DFT results

With mBJ, we obtain for NaCrSSe (space group R3m) a largest local magnetic moment (spin contribution) of 2.840 μB. Calculations on ReWSe₂Te₂ (space group P3m1) with HSE06 yield a largest local magnetic moment (spin contribution) of 0.869 μB. Calculations on NaCoHf2F11 (space group C2/m) with PBE+U yield a largest local magnetic moment (spin contribution) of 2.820 μB. With PBE+U, we obtain for GdTlVO4 (space group Pnma) a largest local magnetic moment (spin contribution) of 6.850 μB. With PBE, we obtain for Ti₂ZrNbO₈ (space group Imm2) a largest local magnetic moment (spin contribution) of 0.273 μB. Calculations on SnTlFe₃ (space group Pnma) with PBE yield a largest local magnetic moment (spin contribution) of 2.410 μB. Calculations on MoVN₂ (space group P4/mmm) (on the lattice of HfMoN2) with HSE06 (remark: doubtful) yield a largest local magnetic moment (spin contribution) of 1.797 μB. Calculations on Mn₂CrSe₃ (space group C2/m) with HSE06 yield a largest local magnetic moment (spin contribution) of 4.277 μB. Calculations on MnLi₂RbO₃ (space group Pmmn) with r²SCAN yield a largest local magnetic moment (spin contribution) of 3.540 μB. With RPBE, we obtain for MnNa₂Cl₄ (space group Pbam) (spins alternating (010) planes) a largest local magnetic moment (spin contribution) of 4.692 μB and a ΔE vs. FM start of -0.43 meV per Mn atom. Calculations on FeBi₂ScO₆ (space group R3) (+6.75% shear strain between [11-20] and [0001]) with PBEsol (remark: not the ground state) yield a largest local magnetic moment (spin contribution) of 3.664 μB, a strain-induced change in total energy of 7.260 meV atom⁻¹ and a shear stress τ of 2.639 GPa. Calculations on FeNbO4 (space group I-4m2) with vdW-DF-C09 (remark: not the ground state) yield a largest local magnetic moment (spin contribution) of 3.785 μB. Calculations on Li2MnF6 (space group P42/mnm) (-2.4% biaxial strain in the (001) plane) with PBE+U yield a largest local magnetic moment (spin contribution) of 2.542 μB. Calculations on Co₄MnO₅ (space group P3m1) with PBE+U yield a largest local magnetic moment (spin contribution) of 4.540 μB. Calculations on Fe₂BaGe₂O₈ (space group P3̄c1) with PBE+U yield a largest local magnetic moment (spin contribution) of 4.240 μB. With LDA (VWN), we obtain for Sr2MnPtO6 (space group P4/mmm) (remark: doubtful) a largest local magnetic moment (spin contribution) of 2.697 μB. With HSEsol, we obtain for HfFe₂BaO₆ (space group P4/mmm) (remark: doubtful) a largest local magnetic moment (spin contribution) of 3.901 μB. With LDA+U, we obtain for pyrolusite (manganese dioxide) (-1.5% biaxial strain in the (001) plane, other dimensions held) a largest local magnetic moment (spin contribution) of 2.442 μB. Experimentally, unstrained MnO2 (rutile, P42/mnm) has an ordered moment of 2.34 μB (for Mn, neutron scattering). With PBE+U, we obtain for MnLiCO₄ (space group Pnma) a largest local magnetic moment (spin contribution) of 3.880 μB. Calculations on CrSrBa₃O₆ (space group C2/c) with r²SCAN yield a largest local magnetic moment (spin contribution) of 2.050 μB. With PBE, we obtain for Co₅Sc₃B₂ (space group P4/mbm) a largest local magnetic moment (spin contribution) of 0.000 μB. Calculations on Ga₄Ni₃Co₈V (space group R3̄m) with PBE yield a largest local magnetic moment (spin contribution) of 1.260 μB. With PBEsol, we obtain for magnesium manganite (space group I4₁/a) (remark: not the ground state) a largest local magnetic moment (spin contribution) of 3.619 μB. With PBE, we obtain for Pd₃Mn₂Si₂ (space group Pbam) a largest local magnetic moment (spin contribution) of 3.670 μB.